Simulation summary

crystal & space group & system & method & electron work function [eV] & expt. \\
\hline
ScCu (010) & Cmcm, orthorhombic & 9.9 Å thick film & PBE & 3.46 & - \\
L10 AuPd (110) & - & 6.0 Å thick film & PBEsol & 5.45 & - \\
pyrite-type palladium diselenide (001) & - & 12.5 Å thick film & PBE & 4.93 & PdSe2 (puckered pentagonal layered, Pbca): work function 4.88 eV (film, 20 layers, Kelvin probe force microscopy) \\
L12 TiPt3 & Pm-3m & (111) surface, 13.5 Å film & PBE & 5.20 & work function 5.02 eV (single crystal, (111) face, ultraviolet photoelectron spectroscopy) \\
NiPdMn2 & - & (110)-oriented film, thickness ≈ 8 Å, indices referred to the ordered cell & PBE & 4.52 & - \\
α-zirconium monosilicide (010) & Pnma, orthorhombic & 5.7 Å thick film & r²SCAN & 3.75 & - \\
δ-titanium dihydride (111) & Fm-3m, cubic & 17.9 Å thick film & PBE & 4.14 & - \\
Ti2ZrN3 (001) & Immm, orthorhombic & 9.3 Å thick film & rev-vdW-DF2 & 3.66 & - \\
NiPdSi2 (010) & Pmc2_1, orthorhombic & 5.8 Å thick film & PBEsol & 4.35 & - \\
NiPtSi2 (100) & Pmn2_1, orthorhombic & 5.2 Å thick film & LDA & 4.95 & - \\
AgAu6 (001) & C2/m, monoclinic & 12.7 Å thick film & PBE+D3 & 5.02 & - \\
TiSi (titanium monosilicide) & Cmmm, orthorhombic & (010) face, 12.3 Å thick film & PBEsol & 3.64 & - \\
WTaO4 (110) & I4_1md, tetragonal & 4.9 Å thick film & PBE & 4.59 & - \\
NbTiO4 (100) & I-4m2, tetragonal & 3.9 Å thick film & BLYP & 3.60 & - \\
Co3Si2 (11-20) & P-6m2, hexagonal & 7.5 Å thick film & LDA & 5.21 & - \\
MgZr3 & Pm-3m & (111) surface, 7.7 Å film & PBEsol & 4.13 & - \\